Task: estimate the rVV10 result for TiSe2 in No. 186.
Answer: lowest optical phonon at the zone centre (negative if imaginary) 20.84 cm⁻¹

Task: estimate the DFT (PBEsol) result for AlSb in P42/mnm (-1% uniaxial strain along [110]).
Answer: volume 30.8 Å³/atom
In the lab, unstrained AlSb (F-43m) shows a volume of 28.86 Å³/atom (diffraction).

Task: estimate the DD-PBE0 result for Cd2HgSeTe2 in No. 5.
Answer: calculated band gap 0.83 eV

Task: estimate the DFT (PBEsol) result for VAu4 in I4/mmm (+1.5% biaxial strain in the (001) plane).
Answer: volume 16.3 Å³/atom

Task: estimate the DFT (PBEsol) result for Y2PdGa in No. 38.
Answer: phonon-limited resistivity at 300 K 106.7 μΩ cm

Q: What does DFT (PBEsol) give for CaRhP in No. 187?
A: The resistivity times mean free path, ρλ (along c) is 31.07 10⁻¹⁶ Ω m².

Q: What does hybrid DFT (HSE06) give for Cu2CaGeTe4 in I-42m?
A: The calculated band gap is 1.44 eV.

Task: estimate the DFT (PBEsol) result for C15 LaRh2 in No. 227.
Answer: volume 18.1 Å³/atom
Experiment gives it a volume of 18.63 Å³/atom (diffraction).

Task: estimate the DFT (r2SCAN) result for TiAu4Al3 in No. 123.
Answer: density of states within about 0.2 eV of the Fermi level 0.302 states/eV per atom

Task: estimate the PET-OMat-S (machine-learned potential) result for ordered Ru5Si0.5Ge0.5 in No. 12.
Answer: volume 13.9 Å³/atom

Q: What does PBEsol+D3(BJ) give for In3Ga2P3Bi2 in No. 160 (cell parameters taken from In3Ga2P3Sb2)?
A: The calculated band gap is 0.00 eV.

Q: What does MACE-MPA-0 (machine-learned potential) give for Ni3In2Sn in No. 191?
A: The lowest optical phonon at the zone centre (negative if imaginary) is 77.89 cm⁻¹.

Task: estimate the r2SCAN+SOC result for Sc3Au in No. 223.
Answer: density of states within about 0.2 eV of the Fermi level 1.007 states/eV per atom

Task: estimate the AK13 result for ordered Hf0.5Zr0.5O2 in No. 115 (superlattice with a 1 + 1 repeat).
Answer: calculated band gap 4.77 eV

Task: estimate the PBEsol+D3(BJ) result for ordered In0.25Ga0.25Al0.5N in No. 111 (biaxial ε_∥ = +1%, (001) plane).
Answer: energy relative to the unstrained cell 1.409 meV/atom and mean in-plane stress, positive in tension 2.110 GPa

Q: What does HSE06+D3(BJ) give for α-AuO2F6 (at 2 GPa)?
A: The calculated band gap is 2.16 eV.

Q: What does hybrid DFT (HSE06) give for Ta5V in No. 164 (remark: without LO-TO splitting)?
A: The top optical phonon is 198 cm-1.

Task: estimate the hybrid DFT (HSE06) result for NiAs-type IrSb (under uniaxial strain of +3.6% in the [1-100] direction).
Answer: calculated band gap 0.00 eV

Q: What does WC give for LaSc3S4 in No. 221 ((001) biaxial strain, ε_∥ = +1.5%, ε_⊥ = 0)?
A: The calculated band gap is 0.00 eV.

Q: What does PET-OMAD-S (machine-learned potential) give for ordered GeS0.2Se0.2Te0.6 in No. 8 (biaxial ε_∥ = +1%, (001) plane)?
A: The energy relative to the unstrained cell is 0.834 meV/atom and the mean in-plane stress, positive in tension is 0.557 GPa.

Q: What does PET-OMat-S (machine-learned potential) give for LiNi2P2 in I4/mmm (+4.5% biaxial strain in the (001) plane)?
A: The volume is 13.8 Å³/atom.
Experimentally, unstrained LiNi2P2 (I4/mmm) has a volume of 13.04 Å³/atom (diffraction).

Q: What does DD-RSH-CAM give for MgSiO3 in No. 155 (at 6 GPa)?
A: The calculated band gap is 9.66 eV.
Experimentally, MgSiO3 (enstatite, Pbca) at ambient pressure has a band gap of 8.8 eV (300 K, normal-incidence specular reflectance).

Q: What does PET-MAD-S 1.6 (machine-learned potential) give for Zr2PdP3 in P-4m2?
A: The lowest optical phonon at the zone centre (negative if imaginary) is 59.28 cm⁻¹.

Q: What does DFT (r2SCAN) give for ordered InSe0.5S0.5 in No. 160?
A: The energy of formation is -0.59 eV/atom.